Simulation summary

formula  space group  system  functional  remark  result  measured
MgCd2ZnS4  P-42m  -  DFT-LDA  -  static dielectric constant 9  -
Mo2N  P-31m  -  WC  -  calculated band gap 0.0 eV  Mo2N (phase not stated): band gap = 0 eV (a metal, no gap)
HfZrB4  Immm, no. 71  -  HSE06 hybrid DFT  -  density of states within about 0.2 eV of the Fermi level 0.089 states/eV per atom  -
Sn2PtSe6  P-31m, no. 162  +0.75% biaxial strain in the (0001) plane  r2SCAN+rVV10  without LO-TO splitting  highest zone-center phonon 235 cm⁻¹  -
Nb4CP2N  P-3m1  -  r2SCAN meta-GGA  -  formation energy -1.0 eV per atom  -
Ba2MgH6  P-3m1, no. 164  -  r2SCAN meta-GGA  -  volume 14 Å³ per atom  -
La2YCd  P4/mmm, no. 123  -  PET-OMAD-S (machine-learned potential)  -  elastic constant C44 19.66 GPa; Poisson's ratio (Hill average) 0.305; longitudinal speed of sound in a polycrystal 3.035 km/s; transverse speed of sound in a polycrystal 1.608 km/s; elastic Debye temperature 173.7 K  -
LuHfSbO6  P312  -  AM05  -  electron effective mass 0.43 electron masses  -
aluminium tetraoxycarbide  I-4, no. 82  -  SevenNet-l3i5+D3(BJ) (machine-learned potential)  -  elastic constant C44 85.81 GPa; Poisson's ratio (Hill average) 0.303; longitudinal speed of sound in a polycrystal 8.321 km/s; transverse speed of sound in a polycrystal 4.423 km/s; elastic Debye temperature 646.0 K  -
Ba2ScVO6  Fm-3m, no. 225  -  DFT (PBEsol)  -  calculated band gap 1.4 eV  -
Bi2S2Te  C2/m, no. 12  +1.5% uniaxial strain along [100], other dimensions held  rVV10  doubtful: it relaxed to a cell whose proportions differ from the given one's by over 8%  lowest optical phonon at the zone centre (negative if imaginary) 40.99 cm⁻¹  -
AlNiP  I4/mmm  -  DFT (PBEsol)  -  resistivity times mean free path, ρλ (in the basal plane) 10.49 10⁻¹⁶ Ω m²; resistivity times mean free path, ρλ (along c) 13.72 10⁻¹⁶ Ω m²; Poisson's ratio (Hill average) 0.409  -
α-dimagnesium tricarbide  -  -3.6% biaxial strain in the (001) plane  DSH  -  calculated smallest direct gap 4.275 eV  -
Al5C3N  P63mc, no. 186  +3% biaxial strain in the (10-10) plane, other dimensions held  DFT-LDA  -  calculated band gap 0.7 eV  unstrained Al5C3N (alloy, P63/mmc): band gap = 2.2 eV
BeHg2Se2Te  Imm2, no. 44  -  DFT (PBEsol)  -  shear modulus (Hill average) 20.82 GPa; Young's modulus (Hill average) 55.35 GPa; Poisson's ratio (Hill average) 0.329; longitudinal speed of sound in a polycrystal 3.322 km/s; transverse speed of sound in a polycrystal 1.676 km/s; elastic Debye temperature 188.9 K  -
Al3NbO7  Cmcm  -  DFT (PBEsol)  -  formation energy -2.6 eV per atom  -
In5P3AsSb  Cm, no. 8  +2.25% biaxial strain in the (001) plane, other dimensions held  DFT (PBEsol)  -  lowest optical phonon at the zone centre (negative if imaginary) 43.45 cm⁻¹  -
Mg3CdSe4  R-3m, no. 166  on the lattice of Mg3ZnSe4  GW (G₀W₀@r2SCAN)  -  calculated smallest direct gap 2.732 eV  -
Rh2O3(II)-type diindium trioxide  -  +1.5% uniaxial strain along [010], other dimensions held  GW (G₀W₀@PBE)  -  calculated smallest direct gap 1.707 eV  unstrained In2O3 (Ia-3): optical gap = 3.7 eV
AgLaRu2Ge2  P4mm  -  PET-OMat-S (machine-learned potential)  -  elastic constant C44 8.11 GPa; Poisson's ratio (Hill average) 0.371  -
Mg3CdO4  Cmmm  at 15 GPa  r2SCAN+rVV10  -  calculated smallest direct gap 3.801 eV  -
CuSb2  Pnnm  -  MS-B86bl  -  density of states within about 0.4 eV of the Fermi level 0.456 states/eV per atom  -
BaSrZn2Si2  P-3m1, no. 164  -  r2SCAN+SOC  -  volume 25 Å³ per atom  -
ScAu4Zn  P-1, no. 2  -  PET-OMat-S (machine-learned potential)  -  highest zone-centre vibration of the computed cell 231.8 cm⁻¹  -
YIr2GeP  I4mm  -  r2SCAN meta-GGA  -  formation energy -0.9 eV per atom  -
PbCl4  C2/c  at 3 GPa  rev-vdW-DF2  without LO-TO splitting  highest zone-center phonon 318 cm⁻¹  -
HgGeSb2  R-3m  -  DFT (PBEsol)  -  calculated band gap 0.0 eV  -
SnSi11  P3m1, no. 156  -  PET-MAD-S 1.6 (machine-learned potential)  without LO-TO splitting  highest zone-center phonon 499 cm⁻¹  -
Ti2RhPdGa2  P-6m2, no. 187  -  r2SCAN meta-GGA  -  formation energy -0.7 eV per atom  -
Ti2ZnGa  P4/mmm, no. 123  -  r2SCAN meta-GGA  -  volume 15 Å³ per atom  -
NbMoAl  Imma, no. 74  -  LDA (VWN)  -  calculated band gap 0.0 eV  -
HfNbO4  I-4m2  at 8 GPa  AM05  -  volume 13 Å³ per atom  -